First-principles data

The (211) surface plane of A15 Nb was studied in r2SCAN meta-GGA, where its work function φ equals 3.9 eV. In the lab, Nb (Im-3m) shows a work function of 4.45 eV ((211) face). Within r2SCAN+rVV10, the (102) surface plane of MoSb2Se in P21/c is found to have a work function φ of 4.5 eV. The (100) surface plane of Zr2Pd in I4/mcm was studied in r2SCAN+rVV10, where its work function φ equals 3.4 eV. Within r2SCAN+rVV10, the (310) surface plane of A15 Ta3Sb is found to have a work function φ of 4.1 eV. The (10-13) surface plane of LiPdSb in P63/mmc was studied in r2SCAN meta-GGA, where its work function φ equals 4.0 eV. Within r2SCAN meta-GGA, the (0001) surface of Rh2AlGe2 in P-3m1 is found to have a work function φ of 4.8 eV. The (112) surface plane of HfZnAl in Imma was studied in r2SCAN meta-GGA, where its work function φ equals 4.3 eV. The (221) surface plane of ZrAuAl2 in P4/mmm was studied in r2SCAN meta-GGA, where its work function φ equals 4.1 eV. The (041) surface plane of Dy2Co2In in Cmmm was studied in r2SCAN meta-GGA, where its work function φ equals 3.6 eV. The (10-17) surface plane of Ge3Te4 in R-3m was studied in r2SCAN+D4, where its work function φ equals 5.0 eV. The (221) surface plane of Nb3Rh in Pm-3n was studied in r2SCAN+rVV10, where its work function φ equals 3.9 eV. The (001) surface plane of IrBi2 in P21/c was studied in r2SCAN+rVV10, where its work function φ equals 4.4 eV.